Simulation summary

When C₄H₇N₃Se₂ in P2₁/c, no. 14 is calculated with HSE06+D3 (remark: doubtful: the cells may differ in a second way, such as a distortion that only some of them made, so their differences needn't come from the stated change), the V/N is 11.9 A^3/atom.
We ran r2SCAN+D3(BJ) on C14H14N4O4 in P-1 (+3% biaxial strain in the (001) plane) and found that its V/N is 9.3 A^3/atom. As measured, unstrained C14H14N4O4 (P-1) has a volume of 9.93 Å³/atom (298 K, diffraction).
When Rb₂LaBiS₄ in P2/m, no. 10 is calculated with HSE06, the V/N is 29.7 A^3/atom.
When Li₂YbYF₈ in I4̄, no. 82 is calculated with SevenNet-0 (machine-learned potential), the V/N is 12.3 A^3/atom.